DFT results

LiBaBi (space group P4/nmm), (100) surface, 10.0 Å film by WC → ionization energy 2.56 eV
InRh2Y2 (space group #12), La_Y center, 1/12 substitution by AM05 → density of states within about 0.4 eV of the Fermi level 0.656 states/eV per atom
ordered PbS0.625Se0.375 (space group #25), neutral Se_i center, 32-atom cell, chemical potentials of the pure elements by vdW-DF-cx (remark: doubtful: it includes the strain energy of another functional's geometry) → formation energy 1.37 eV
Bi2O2BrI, sheet by DFT-HSE06 (remark: doubtful) → electron affinity 4.78 eV
MnScSi (space group #129) by DFT-r2SCAN (remark: doubtful: it includes the strain energy of another functional's geometry) → formation energy -0.63 eV/atom
RhKF6 (space group #148), (11-20)-oriented surface, 7.5 Å thin film by HSE12s → ionization energy 10.48 eV
Ca6CoNiMn2O12 (space group R32) by PET-OMat-S+D3(BJ) (machine-learned potential) (remark: not the ground state) → volume 11.6 Å³/atom
Al3Cu (space group #164), In_Al center (site 5 of 7), with 2.08% indium by DFT-PBEsol → density of states within about 0.4 eV of the Fermi level 0.373 states/eV per atom
Pd2La2O5 (space group #84), Ag_Pd center, 1/8 substitution by Hartree-Fock → net spin moment of the cell 1 μB, largest spin moment on one atom 0.716 μB
NbNaS6 (space group #9) by DFT-HSE06 → computed widest gap near the Fermi level 2.566 eV, computed gap between filled and empty levels 2.566 eV
InK3Br4 (space group #139), (100)-oriented surface, 13.1 Å thin film by r²SCAN+D3(BJ)-ATM → computed smallest direct gap 3.174 eV
Ge2Si (space group #10), (100)-oriented surface, H-terminated 10.3 Å slab by PET-MAD-S 1.6 (machine-learned potential) → surface energy relative to the bulk and H2 molecules 0.500 J/m²
HfZnN2 (space group #166), (11-20)-oriented surface, 6.6 Å thin film by DFT-PBEsol → surface energy 1.26 J/m2
Nb3S4 (space group #176), La_Nb center, 1/12 substitution by DFT-HSE06 → density of states within about 0.4 eV of the Fermi level 0.198 states/eV per atom
Ag3Rh2Mg4 (space group #164), (10-10)-oriented surface, 15.4 Å thin film by mBEEF → work function 4.01 eV
ordered GaP0.5As0.5 (space group #6) by DFT-HSE06 → computed widest gap near the Fermi level 1.877 eV, computed gap between filled and empty levels 1.877 eV; vs experimental value: GaP0.5As0.5 (alloy, F-43m): band gap = 2.0 eV (300 K)
ZnMoZrHf (space group #216), neutral H_i center, 32 atoms per supercell by DFT-r2SCAN → density of states within about 0.4 eV of the Fermi level 0.706 states/eV per atom
TiIn3Sc3Se8 (space group #166), P_Se center (next to 2 Sc and 1 Ti), with 3.12% phosphorus by DFT-r2SCAN → computed gap between filled and empty levels 0.000 eV
CdRb2F4 (space group #139), (001)-oriented surface, 13.8 Å thin film by DFT-r2SCAN → surface energy 0.22 J/m2
KRbCs4Sb2 (space group #187), neutral V_Sb center (next to 8 Cs and 3 Rb), 32 atoms per supercell by DFT-HSE06 (remark: doubtful) → computed widest gap near the Fermi level 0.301 eV, computed gap between filled and empty levels 0.301 eV, net spin moment of the cell 1 μB
NiPdPtMo (space group #99) by EAM (force field) (remark: doubtful: it relaxed to a cell whose proportions differ from the given one's by over 8%) → elastic constant C44 79.32 GPa, Poisson's ratio (Hill average) 0.387, longitudinal speed of sound in a polycrystal 4.010 km/s, transverse speed of sound in a polycrystal 1.722 km/s, elastic Debye temperature 239.3 K
MnMg2Cl6, S_Cl center (next to 1 Mg and 2 Mn) in a sheet, 1/18 substitution by DFT (LDA) (remark: doubtful) → electron affinity 6.04 eV
Sn2AgAu3 (space group #63), (100)-oriented surface, 12.0 Å thin film by HSE12s → work function 4.27 eV
InPdPtZr (space group #216) by DFT-PBEsol → density of states within about 0.4 eV of the Fermi level 0.569 states/eV per atom